TaMoS4, substitutional phosphorus on the sulfur site (next to 1 Mo and 2 Ta) in a sheet, 12.5% P
functional: PBE
electronic density of states near the Fermi level (within about 0.4 eV): 0.556 states/eV per atom

BaSe [I4/mmm], neutral vacancy on the selenium sublattice, under -0.75% of biaxial strain in the (001) plane, 32-atom cell
functional: HSE03
remark: doubtful
total spin moment per cell: 2 μB

PtPdGeSi [P21/m]
functional: PET-OMat-S (machine-learned potential)
B0: 139 GPa

β-MoB [Cmcm]
functional: PW91
electronic density of states near the Fermi level (within about 0.2 eV): 0.442 states/eV per atom
Fermi velocity averaged over the Fermi surface: 5.867 10⁵ m/s

Ti3SiO8 [Immm]
functional: vdW-DF2
remark: doubtful: it includes the strain energy of another functional's geometry
mixing energy relative to TiO2 and SiO2 in the P42/mnm structure: 43.55 meV atom⁻¹

NbW2MoSe8 [Imm2]
functional: GFN1-xTB (tight binding)
B0: 52 GPa

In2GaAs2Sb [P3m1]
functional: LAK
electronic density of states near the Fermi level (within about 0.4 eV): 0.046 states/eV per atom

Cs2Pb2Br5Cl [I4/mmm]
functional: PBEsol
calculated bandgap: 1.38 eV

WGeSi [Cmmm], (1 0 0) surface, 9.3 Å film
functional: PBEsol
work function Φ: 4.53 eV

Sr2ScTaO6 [P4/mmm]
functional: PBEsol
unit-cell parameter a: 4.027 Å
length of lattice vector c: 8.135 Å
volumetric mass density: 6.256 g/cc
nearest-neighbor distance averaged over all atoms: 2.128 Å
mean bond length at the Ta site for 6-fold coordination: 1.991 Å

In2GaSe3, free-standing 2D crystal
functional: PBE+D3
electron affinity: 3.95 eV

Si2GeN4 [P21/m]
functional: HSE06
calculated bandgap: 4.93 eV

Cd6SSe3Te2 [P3m1], P substituting for Te (site 2 of 2), 1 in 6
functional: AM05
remark: doubtful
total spin moment per cell: 0.008 μB
largest atomic spin magnetic moment: 0.002 μB

TaNb2C3 [Immm], (0 1 0) surface, 4.5 Å film
functional: PBE
nearest-neighbor distance averaged over all atoms: 2.145 Å
film thickness t from the outermost nuclear positions: 2.272 Å
shortest nearest-neighbor distance: 2.116 Å

tetradymite-type Sb2SeTe2 [R-3m], sheet, 1 layer
functional: HSE06+D3(BJ)
calculated lowest direct band-gap energy E_dir: 1.257 eV
measured: bulk Sb2SeTe2 (R-3m): band gap = 0.34 eV (296 K, optical transmission)

K5Ba2Sb3 [I4/mmm], (1 0 0) surface, 11.6 Å film
functional: PET-MAD-S 1.6 (machine-learned potential)
surface energy γ: 0.33 J m-2

KGaF4 [I-4m2]
functional: PBEsol
direction-averaged hole mass mh (harmonic mean): 3.721 m_e

Sn3SiC4 [P-43m]
functional: PBEsol
low-frequency dielectric constant: 13.2

CoAl6, (100) surface slab, about 9 Å thick ({310} on the underlying cubic axes), with Ru for the outermost Al
functional: revPBE
work function Φ: 4.50 eV

InGaN2 [Pmc21], (0 1 0) surface, 17.7 Å film
functional: LDA
ionization energy: 5.47 eV

TiVSi2 [Immm], (1 0 0) surface, 3.4 Å film
functional: PBEsol
electronic density of states near the Fermi level (within about 0.2 eV): 0.960 states/eV per atom

bcc Ta, (1 1 0) surface, 4.6 Å film
functional: r2SCAN
work function Φ: 4.69 eV
measured: work function = 4.74 eV (single crystal, (110) face, value recommended in a review of measurements)

Sn4S6TeSe [R3m]
functional: PBE+D3(BJ)
formation energy per atom: -0.45 eV per atom

cubic Laves phase YAl2
functional: LDA
electronic density of states near the Fermi level (within about 0.4 eV): 0.516 states/eV per atom

Ga2Al3 [Immm]
functional: PBEsol
atomic volume: 16.8 Å³/atom

MnBi2Te4, neutral vacancy on the tellurium sublattice (next to 3 Mn) in a sheet, 28-atom cell, from the pure elements
functional: PET-OMat-S (machine-learned potential)
E_f: 2.00 eV

rutile-type IrO2, substitutional tantalum on the iridium site, 1 in 8
functional: r2SCAN
unit-cell parameter a: 4.537 Å
length of lattice vector c: 3.149 Å
average bond length at the dopant site (6 nearest neighbors): 1.977 Å
relative variation of the volume per atom: 1.810 %

PtSeTe [P3m1]
functional: PBEsol
unit-cell parameter a: 3.915 Å
length of lattice vector c: 4.938 Å
volumetric mass density: 10.17 g/cc
nearest-neighbor distance averaged over all atoms: 2.599 Å
shortest nearest-neighbor distance: 2.575 Å

TiPdSi2 [P21/m], (0 1 0) surface, 3.5 Å film
functional: vdW-DF-cx
remark: doubtful: it includes the strain energy of another functional's geometry
surface energy γ: 1.74 J m-2

Hf3ZrNb2N6 [P3m1], substitutional phosphorus on the nitrogen site (site 2 of 6), 1 in 18
functional: PBE
electronic density of states near the Fermi level (within about 0.4 eV): 0.367 states/eV per atom

Nb2Mo2Se5Te3 [Pm], neutral vacancy on the molybdenum sublattice (site 1 of 2), 24-atom cell
functional: PBE
remark: doubtful: the average over energy may be far from the value at the Fermi level itself, and can even change the other way
electronic density of states near the Fermi level (within about 0.4 eV): 0.659 states/eV per atom

Au2InGa2 [P63/mmc]
functional: r2SCAN+D4
electronic density of states near the Fermi level (within about 0.4 eV): 0.303 states/eV per atom